Computed values

1. HfRu₂Sb₂Zr in P4̄m2: optB88-vdW (remark: without LO-TO splitting) highest Γ-point phonon frequency 192 cm-1
2. delafossite AlCuO₂ in R3̄m, +2% strain applied along the [0001] axis: PET-OMat-S (machine-learned potential) mean κ_lat (T = 300 K) 46.05 W/mK, phonon thermal conductivity κ_ph in the plane normal to c at 300 K 41.15 W/mK, phonon thermal conductivity along the c-axis at 300 K 55.85 W/mK, κ_l,avg (300 K, no isotope scattering) 46.59 W/mK [experimental value: unstrained AlCuO2 (delafossite, R-3m): thermal conductivity 3.5 W/(m K) (298 K), thermal conductivity 3.5 W/(m K) (298 K, bulk material)]
3. OTe₃Zn₄ in P4̄3m, -1.5% (001) biaxial strain: PET-OMAD-S (machine-learned potential) lowest optical-branch frequency at the BZ center (negative for an imaginary mode) 56.14 cm-1
4. fluorite-type Al₂Pt in Fm3̄m, -1.2% strain applied along the [001] axis: HSE12s calculated E_gap 0.00 eV [experimental value: unstrained Al2Pt (Fm-3m): band gap 0 eV (a metal, no gap)]
5. Bi₂Hf₃NbP₂ in P3m1: PET-OMAD-S (machine-learned potential) incompressibility 121 GPa
6. Cu₄Ti₃ in I4/mmm, -1% strain applied along the [001] axis: EAM (force field) (remark: doubtful: it relaxed to a cell whose proportions differ from the given one's by over 8%) atomic volume 14.4 A^3/atom [experimental value: unstrained Cu4Ti3 (I4/mmm): volume 13.86 Å³/atom (diffraction)]
7. Sc3As2S in P-3m1: DFT (PBEsol) C33 158.9 GPa, C44 81.26 GPa, ν_VRH 0.229, polycrystalline longitudinal sound velocity 6.243 km/s, polycrystalline transverse sound velocity 3.701 km/s, θ_D^el 458.2 K
8. CsKSe in F4̄3m: DFT (PBEsol) calculated smallest valence-to-conduction band gap at the same k-point 2.343 eV
9. GaHf₂N in P6₃/mmc, +1.5% strain applied along the [11̄00] axis: DFT (PBEsol) lowest optical-branch frequency at the BZ center (negative for an imaginary mode) 57.51 cm-1
10. NbPdPtRu in Pmmm: hybrid DFT (HSE06) atomic volume 14.8 A^3/atom
11. alpha-quartz O₂Si, external pressure of 3 GPa: PET-OMAD-S (machine-learned potential) atomic volume 11.9 A^3/atom [experimental value: O2Si (P3121) at ambient pressure: volume 12.62 Å³/atom (diffraction)]
12. SSe₃Zn₄ in Cm, -1.5% (001) biaxial strain, out-of-plane dimension fixed: DFT (PBEsol) E(ε) − E(0) 4.886 meV atom⁻¹, average in-plane stress (tensile positive) -2.502 GPa